- HgMo2Te4 (R-3m): the study of doping limits (r2SCAN+rVV10, against HSE06's band edges) p-type doping limit above the VBM 0.23 eV, n-type doping limit (E_CBM − EF) -0.80 eV
- NaBaSnSbO6 (F-43m): HSE06 hybrid DFT calculated smallest direct gap 1.86 eV, ρ_calc 6.35 g/cm^3, E_hull (compound itself excluded from the hull) 79 meV per atom
- Tl2ZnO2 (Ibam), (121) surface: r2SCAN meta-GGA (remark: perhaps lowered by a distortion) specific surface energy 0.11 J m⁻²
- Mg4HgS5 (R3m): a hybrid's calculation of manganese's light (HSE06 ΔSCF on r2SCAN+U's structure, scaled to measurement) photon energy of Mn(II) emission 2.16 eV
- Cu2Zn3SiS6 (C2), (001) surface, slab: large: the study of adsorption in HSE06 (starting from r2SCAN's structures) CO adsorption energy (HSE06) -0.63 eV
- AlCrO3 (R32): HSE06 hybrid DFT calculated bandgap energy 5.08 eV
- CuNb8Si2S16F6 (P3m1): vdW-DF3-opt2 exfoliation energy normalised by in-plane area 8.5 meV Å⁻²
- Co4Ge (R-3m), (01-18) surface: r2SCAN meta-GGA specific surface energy 1.86 J m⁻²
- SrHfO3 (Pnma): r2SCAN meta-GGA calculated smallest direct gap 4.78 eV [expt.: SrHfO3 (Pnma): band gap 6.1 eV (film, spectroscopic ellipsometry)]
- Pt2TiO6 (P42/mnm): r2SCAN+U V/N 10.8 A^3/atom
- Be11RhSe12 (C2): r2SCANh V/N 18.1 A^3/atom
- Cu2Ga2Si3P4S4 (P-4): HSE06 hybrid DFT calculated bandgap energy 2.09 eV
- Ta2O5 (C2221): HSE06 hybrid DFT calculated smallest direct gap 4.61 eV [expt.: Ta2O5 (Amm2): band gap 4.0 eV (powder, diffuse reflectance)]
- Mn2ZnB2 (Cmmm): r2SCAN meta-GGA compression modulus 159 GPa
- Ba4Sr4Ca4H5F19 (C2): HSE06 hybrid DFT enthalpy of formation -3.26 eV per atom
- Mo4PdAu3C2 (P-3m1): r2SCAN meta-GGA compression modulus 199 GPa